DFT results

Ti3Nb2Ge3 (P63/mcm) by r2SCAN => atomic volume 16.8 Å³ per atom
LiInO2 (lithium indate) (P4/nmm) by r2SCAN => atomic volume 11.4 Å³ per atom
GaF3 (R-3c) by r2SCAN => atomic volume 11.5 Å³ per atom; vs lab value: volume = 11.77 Å³/atom (293 K, diffraction)
AsF5 (arsenic(V) fluoride) (P63/mmc) by r²SCAN+rVV10 => atomic volume 13.7 Å³ per atom; vs lab value: volume = 15.42 Å³/atom (diffraction)
Li4ScF7 (F-43m) by r2SCAN => atomic volume 12.3 Å³ per atom
Ca3PBr3 (Pm-3m) by r²SCAN+rVV10 => atomic volume 28.4 Å³ per atom
Ge3Te4 (R-3m) by r2SCAN => atomic volume 28.0 Å³ per atom
Bi6TaO12 (R-3) by r2SCAN => atomic volume 15.3 Å³ per atom
Ti4Al3 (P6/mmm) by r²SCAN+rVV10 => atomic volume 16.1 Å³ per atom
double perovskite NaLa2RuO6 by r2SCAN => atomic volume 13.3 Å³ per atom; vs lab value: volume = 13.24 Å³/atom (diffraction)
delafossite CuScO2 (R-3m) by r2SCAN => atomic volume 12.7 Å³ per atom; vs lab value: volume = 12.75 Å³/atom (diffraction)
fluorite calcium difluoride by r²SCAN+rVV10 => atomic volume 13.2 Å³ per atom; vs lab value: volume = 13.59 Å³/atom (diffraction)
KMgP (P63/mmc) by r2SCAN => atomic volume 27.5 Å³ per atom
BaSr4O5 (C2/m) by r²SCAN+rVV10 => atomic volume 17.8 Å³ per atom
LiVSiO4 (Cmcm) by r²SCAN+U+rVV10 => atomic volume 9.6 Å³ per atom
Y3Ni (Pnma) by r2SCAN => atomic volume 26.7 Å³ per atom
delafossite copper(I) gallium oxide (R-3m) by r²SCAN+U+rVV10 => atomic volume 10.8 Å³ per atom; vs lab value: volume = 11.32 Å³/atom (diffraction)
Cr2GaC (chromium gallium carbide) (P63/mmc) by r2SCAN => atomic volume 11.9 Å³ per atom
Li2BaSiTe4 (I-42m) by r2SCAN => atomic volume 31.9 Å³ per atom
Mg2Si (dimagnesium silicide) (Fm-3m) by r²SCAN0 => atomic volume 21.1 Å³ per atom; vs lab value: volume = 21.22 Å³/atom (diffraction)
Li4Ni3Ti3Nb2O16 (Cm) by r²SCAN+U => atomic volume 10.8 Å³ per atom
FeZn6 (Fm-3m) by r2SCAN => atomic volume 14.5 Å³ per atom
SiAsS (P-1) by vdW-DF3-opt2 => atomic volume 22.8 Å³ per atom
KCu2S3 (Cmcm) by r2SCAN => atomic volume 20.9 Å³ per atom